Calculated properties

In the lab, NaIO3 (Pnma) shows a formation enthalpy of -481.8 kJ/mol (298.15 K, National Bureau of Standards evaluation of thermochemical measurements). Calculations on NaIO3 in No. 31 with DFT-LDA (remark: doubtful: it includes the strain energy of another functional's geometry) yield a formation energy of -1.03 eV per atom.
With GGA-PBEsol, we obtain for YHfIr2 in No. 123 a formation energy of -0.84 eV per atom.
With N12, we obtain for RhIn2 in I4/mcm a formation energy of -0.38 eV per atom.
Calculations on CuNiP in No. 129 with GGA-PBEsol yield a formation energy of -0.31 eV per atom.
Calculations on TlSiTe3 in No. 12 with r2SCAN+rVV10 yield a formation energy of -0.10 eV per atom.
Calculations on PbBiO2I in No. 107 with MACE-MPA-0 (machine-learned potential) yield a formation energy of -1.26 eV per atom.
Calculations on Ti3Cu in No. 123 with r²SCAN yield a formation energy of -0.06 eV per atom.
Calculations on NaBiHf2O6 in No. 146 with HSE yield a formation energy of -2.70 eV per atom.
Calculations on CaIn2PbI5Br in P1 with GGA-PBEsol yield a formation energy of -1.02 eV per atom.
Calculations on Ba2Sb in No. 225 with PET-OMAD-S (machine-learned potential) yield a formation energy of -0.80 eV per atom.
With PET-MAD-S 1.6 (machine-learned potential), we obtain for Ta5W in No. 12 a formation energy of -0.03 eV per atom.
Calculations on SrAg2AlGe in No. 44 with PET-OMat-S (machine-learned potential) yield a formation energy of -0.32 eV per atom.